Simulation summary

Task: estimate the DFT-r2SCAN result for AgBiO3 in R-3.
Answer: average volume per atom 15 Å3/atom
In experiments on it, the volume is 14.81 Å³/atom (diffraction).

Task: estimate the DFT-r2SCAN result for orthorhombic Ir2LiTi in Cmcm, orthorhombic.
Answer: average volume per atom 13 Å3/atom

Task: estimate the DFT-r2SCAN result for monoclinic KLiS3Si in P21/c, monoclinic.
Answer: average volume per atom 25 Å3/atom

Q: What does r2SCAN+rVV10 give for cubic Cs4Sb12Sn7 in P-43n, cubic?
A: The average volume per atom is 34 Å3/atom.

Task: estimate the DFT-r2SCAN result for CdZnS2 in I-42d.
Answer: average volume per atom 22 Å3/atom

Task: estimate the r2SCAN+rVV10 result for ThPSe in I4/mmm.
Answer: average volume per atom 23 Å3/atom

Q: What does r2SCAN+rVV10 give for LuTaC in P3m1?
A: The average volume per atom is 16 Å3/atom.

Task: estimate the r2SCAN+rVV10 result for trigonal PbS4Tl2Zr2 in P-3m1, trigonal.
Answer: average volume per atom 25 Å3/atom

Q: What does DFT-r2SCAN give for orthorhombic FeSb2 in Pnnm, orthorhombic (spin polarization neglected)?
A: The average volume per atom is 20 Å3/atom.
When FeSb2 (Pnnm) is measured, the volume is 20.32 Å³/atom (diffraction).

Task: estimate the DFT-r2SCAN result for tetragonal AlCl4Cu in P-42c, tetragonal.
Answer: average volume per atom 25 Å3/atom
Experimentally, AlCl4Cu (Pna21) has a volume of 25.06 Å³/atom (293 K, diffraction).

Q: What does HSE06+D3 give for orthorhombic KLuMgS3 in Cmcm, orthorhombic?
A: The average volume per atom is 24 Å3/atom.

Q: What does r2SCAN+rVV10 give for Ca4O3 in R-3m?
A: The average volume per atom is 17 Å3/atom.

Task: estimate the DFT-PBEsol result for PaAu2Al2 in I4/mmm.
Answer: average volume per atom 19 Å3/atom

Task: estimate the DFT-r2SCAN result for primitive tetragonal B4Rh4Y.
Answer: average volume per atom 12 Å3/atom
As measured, it has a volume of 11.59 Å³/atom (diffraction).

Q: What does r2SCAN+D4 give for orthorhombic AgCl2LaSe in Cmcm, orthorhombic?
A: The average volume per atom is 26 Å3/atom.

Task: estimate the DFT-HSE06 result for Li4CaSeS2 in R-3m.
Answer: average volume per atom 18 Å3/atom